Computed values

- MgCdO<sub>2</sub>(001) surface (space group #59), 12.8 Å thick film: DFT-PBEsol electron affinity χ 4.56 eV
- Pt<sub>2</sub>STe<sub>3</sub>, neutral point defect V<sub>Pt</sub> (next to 1 S and 5 Te) in a sheet, 36-atom simulation cell: DFT-HSE06 separation of the outermost nuclei along the surface normal 3.989 Å, mean radial shift ⟨Δr⟩ of the defect's first neighbours (negative if inward) -0.259 Å, largest displacement of a host atom 2.332 Å
- BaScCuTe<sub>3</sub> (space group #11): DFT-PBEsol shear modulus (VRH average) 22.04 GPa, isotropic Young's modulus in the Voigt–Reuss–Hill (VRH) scheme 55.85 GPa, Poisson's ratio ν<sub>H</sub> in the Hill approximation 0.267, longitudinal sound velocity v<sub>l</sub> (polycrystalline) 3.416 km s⁻¹, v<sub>t</sub> (polycrystal) 1.926 km s⁻¹, θ<sub>D</sub> from the mean sound velocity 207.0 K
- CuZnAs (space group #186): SCAN+rVV10 density of electronic states g(E) within roughly 0.4 eV on either side of the Fermi level 0.093 states/eV per atom
- Ca3Ni2Zn2Sb4 (space group P-3m1): DFT (LDA) density of electronic states g(E) within roughly 0.4 eV on either side of the Fermi level 0.548 states/eV per atom
- Ta<sub>3</sub>Ni (space group #223), neutral point defect V<sub>Ni</sub>, Ni-rich limit, 32-atom supercell: DFT-r2SCAN defect formation energy 3.82 eV
- Mn3FeCoGe3 (space group P6322): DFT-PBEsol volume per atom 12.6 Å³ per atom
- PdSi2P3 (space group Imm2), neutral Si interstitial, 30-atom cell, from the pure elements: PET-OMat-S (machine-learned potential) defect formation energy 2.09 eV
- Mn2V3O8 (space group C2/m), Bi substituting for Mn, 1 in 4: DFT-HSE06 (remark: doubtful: it includes the strain energy of another functional's geometry) substitutional energy 2.21 eV
- Ta<sub>5</sub>Mo<sub>4</sub>Fe (space group #123), neutral point defect V<sub>Fe</sub>, 40-atom simulation cell: r²SCAN+rVV10 (remark: doubtful) net μ<sub>spin</sub> per cell 1.551 Bohr magnetons
- Ta<sub>3</sub>MoGa<sub>2</sub>C<sub>2</sub> (space group #156): DFT-r2SCAN formation energy -0.49 eV atom⁻¹
- Mg<sub>4</sub>IrPtAl<sub>2</sub> (space group #187), point defect Ca<sub>Mg</sub> (next to 3 Al, 3 Ir, 4 Mg and 1 Pt), 1 out of 16: HISS density of electronic states g(E) within roughly 0.4 eV on either side of the Fermi level 0.354 states/eV per atom
- Y<sub>4</sub>Ru<sub>2</sub>Ag (space group #166): PET-OMat-S (machine-learned potential) shear modulus (VRH average) 25.70 GPa, isotropic Young's modulus in the Voigt–Reuss–Hill (VRH) scheme 69.50 GPa, elastic stiffness constant C<sub>11</sub> 108.0 GPa, elastic stiffness constant C<sub>12</sub> 64.17 GPa, elastic stiffness constant C<sub>13</sub> 63.72 GPa, elastic stiffness constant C<sub>33</sub> 106.2 GPa
- NaBaAgSnSe<sub>4</sub>(100) surface (space group #82), 7.4 Å thick film: DFT-r2SCAN ionization potential (IP) 5.66 eV
- Nb<sub>4</sub>AlC<sub>2</sub>As (space group #187): DFT-r2SCAN density of electronic states g(E) within roughly 0.2 eV on either side of the Fermi level 0.359 states/eV per atom
- pyrite-type magnesium peroxide, point defect Te<sub>Mg</sub>, 1 out of 16: DFT-r2SCAN (remark: doubtful) substitutional energy 9.46 eV
- HfPt<sub>3</sub>Se<sub>8</sub> (space group #164), neutral point defect V<sub>Pt</sub> (site 2 of 2), supercell size: 36 atoms, reference: pure elements: rev-vdW-DF2 defect formation energy 2.68 eV
- strontium orthosilicate(010) surface (space group #70), 12.7 Å thick film: DFT (LDA) ionization potential (IP) 5.15 eV
- mercury(II) molybdate (space group #15): DFT-r2SCAN length of lattice vector a 11.37 Å, b lattice parameter 6.110 Å, c 5.142 Å [measured: a = 11.282, b = 6.055, c = 5.154 Å (structure determination, on the paper's own axes)]
- MgCu<sub>2</sub>SiS<sub>2</sub>Se<sub>2</sub> (space group #42): optPBE-vdW bulk modulus B 64 GPa
- ScZrCu<sub>10</sub> (space group #47): DFT-PBEsol density of electronic states g(E) within roughly 0.4 eV on either side of the Fermi level 0.651 states/eV per atom
- MgNi<sub>2</sub>Al (space group #225), neutral point defect Al<sub>Mg</sub>, 32-atom simulation cell: DFT-r2SCAN mean radial shift ⟨Δr⟩ of the defect's first neighbours (negative if inward) -0.068 Å, largest displacement of a host atom 0.068 Å
- Ba<sub>2</sub>V<sub>3</sub>O<sub>9</sub> (space group #4), point defect Hf<sub>V</sub> (site 3 of 3), 1 out of 6: DFT-r2SCAN calculated largest energy gap near the Fermi level 1.464 eV, calculated HOMO-LUMO energy gap ΔE<sub>HL</sub> 1.328 eV
- Ba<sub>2</sub>SrPd<sub>4</sub>Bi<sub>3</sub> (space group #21), point defect Pb<sub>Bi</sub> (5-fold site), 1 out of 9: DFT-r2SCAN density of electronic states g(E) within roughly 0.4 eV on either side of the Fermi level 0.460 states/eV per atom
- HgZnS2 (space group Pmc21), (010) surface, 20.7 Å film: HSEsol calculated minimum vertical band gap 1.749 eV
- aluminum antimonide (space group #136): BLYP (remark: doubtful: it includes the strain energy of another functional's geometry) formation energy -0.32 eV atom⁻¹ [measured: AlSb (zincblende, F-43m): formation enthalpy -50.2 kJ/mol (300 K)]
- SnZnSSe, point defect Br<sub>Se</sub> in a sheet, dopant: Br, 25%: TM (remark: doubtful) work function 4.83 eV
- SrCrF<sub>4</sub> (space group #140): DFT-r2SCAN maximum local spin moment 3.245 Bohr magnetons
- HfTiMoCo(110) surface (space group #216), 8.8 Å thick film: DFT (LDA) work function 4.10 eV
- Ti<sub>2</sub>CSb(11-20) surface (space group #166), 9.6 Å thick film: DFT-r2SCAN density of electronic states g(E) within roughly 0.2 eV on either side of the Fermi level 0.631 states/eV per atom
- MgCd<sub>2</sub>Se<sub>3</sub> (space group #12), point defect Tl<sub>Cd</sub> (site 1 of 3), 1 out of 12: DFT-HSE06 (remark: doubtful: the k-points may have missed a band edge, or a crossing of bands) calculated largest energy gap near the Fermi level 0.852 eV
- TiCu4 (space group I4/m), Mo substituting for Ti, 1 in 6: DFT (LDA) density of electronic states g(E) within roughly 0.4 eV on either side of the Fermi level 0.621 states/eV per atom